First-principles data

PBEsol predicts that Ag3ZrF7 (#160) (remark: doubtful) has a hole mass (harmonic mean over directions) of 8.039 m_e.
PBEsol predicts that SrMgNi2Si2 (#164) has a density of states within about 0.2 eV of the Fermi level of 0.461 states/eV per atom.
r2SCAN+rVV10 gives MnPdSeS3 (#8) (-0.8% uniaxial deformation along [010]) a largest spin moment on one atom of 3.164 μB, an energy relative to the unstrained cell of 0.397 meV/atom and a uniaxial stress, positive in tension of -0.877 GPa.
LAK predicts that BaAl2ZrO6 (#123) has a calculated band gap of 2.1 eV.
r2SCAN predicts that HfZr2VN4 (#8) (-0.75% uniaxial deformation along [100]) has a calculated band gap of 0.0 eV.
PET-MAD-S 1.6 (machine-learned potential) gives CaPdGaGe (#160) a bulk modulus of 70 GPa.
HISS gives ZrCoNi6 (#123) a density of states within about 0.2 eV of the Fermi level of 0.166 states/eV per atom, a spin polarisation near the Fermi level of -14.62 % and a largest spin moment on one atom of 2.479 μB.
HSE06 gives Ti4InN2S (P-6m2) (+2.4% biaxial strain in the (11-20) plane, other dimensions held) a calculated band gap of 0.0 eV.
r2SCAN predicts that Pd5AuCd2 (#139) has a density of 12.13 g/cm³, a mean distance to the nearest neighbour of 2.800 Å, a lattice constant a of 5.937 Å and a mean distance from the Au site to its 12 nearest neighbours of 2.856 Å.
PET-OMat-S (machine-learned potential) gives V8N (#136) a bulk modulus of 192 GPa.
OFR2 predicts that CS2 (carbon disulfide) (#166) has a hole mass (harmonic mean over directions) of 1.416 m_e.
PBEsol+SOC predicts that Ru2AlB2 (Cmmm) (on the lattice of Fe2AlB2) has a density of states within about 0.2 eV of the Fermi level of 0.505 states/eV per atom.
LAK gives Ba2SH2 (#139) an electron effective mass of 0.58 electron masses.
PET-OMat-S (machine-learned potential) gives MgScZn (#129) (remark: without LO-TO splitting) a highest zone-center phonon of 237 cm⁻¹.
r2SCAN predicts that Sc5FeAg4 (#123) has a bulk modulus of 95 GPa.
PBEsol gives SiGe (P-6m2) a shear modulus (Hill average) of 56.27 GPa, a Young's modulus (Hill average) of 137.2 GPa, an elastic constant C11 of 167.2 GPa, an elastic constant C12 of 46.13 GPa and an elastic constant C13 of 29.45 GPa.
r2SCAN predicts that LuNi3Si2 (#191) (+1.5% equibiaxial strain in (0001)) has a strain normal to the (0001) plane of -0.959 %.
PET-OMat-S (machine-learned potential) gives Ti2Ag5 (#166) (external pressure of 6 GPa) a volume of 17 Å³ per atom.
LDA predicts that Ca3Ga4Si2 (#12) (ε = +2% along [100], all other strain components zero) has a density of states within about 0.2 eV of the Fermi level of 0.301 states/eV per atom.
In the lab, La2Zr2O7 (Fd-3m) shows a formation enthalpy of -4102 kJ/mol (powder, 298 K, high-temperature oxide melt drop solution calorimetry). HSE06 gives lanthanum zirconate pyrochlore a formation energy of -3.7 eV per atom.
PET-OMat-S (machine-learned potential) predicts that TaV2Nb2Si10 (I4/mmm) (at 5 GPa) has a volume of 14 Å³ per atom.
LDA gives V3Mo3RhGa (#146) a density of states within about 0.2 eV of the Fermi level of 1.264 states/eV per atom.
mBEEF gives Ta2WGe2 (P4/mbm) a density of states within about 0.2 eV of the Fermi level of 0.530 states/eV per atom.
vdW-DF3-opt2 gives Ni3Se2 (trinickel diselenide) (#63) a density of states within about 0.2 eV of the Fermi level of 0.821 states/eV per atom.
HSE06 gives Ag2SbAsSe4 (#74) (remark: doubtful: it includes the strain energy of another functional's geometry) a formation energy of -0.1 eV per atom.
PBEsol gives Hf6Si2BC (#12) a density of states within about 0.2 eV of the Fermi level of 0.547 states/eV per atom.
PBEsol predicts that TiMoIr2Co4 (Amm2) has a calculated band gap of 0.0 eV.
PBEsol gives Mg2RhCuO6 (#146) (ε = +3% along [11-20], all other strain components zero) (remark: doubtful: the average over energy may be far from the value at the Fermi level itself, and can even change the other way) a density of states within about 0.2 eV of the Fermi level of 0.689 states/eV per atom.
HSE06 gives Zr6AuBi2 (#189) a density of states within about 0.2 eV of the Fermi level of 0.481 states/eV per atom.
HSE06 predicts that Cs3FeO4 (#139) has a lattice constant a of 6.738 Å, a lattice constant c of 8.234 Å, a density of 4.607 g/cm³ and a mean distance to the nearest neighbour of 2.286 Å.
WC gives Mg3TeSe2 (#71) (remark: without LO-TO splitting) a highest zone-center phonon of 261 cm⁻¹.
r2SCAN gives Cu2HgGeSeS2Te (Cm) (on the lattice of Cu2HgSiSeS2Te) an elastic Debye temperature of 228.1 K.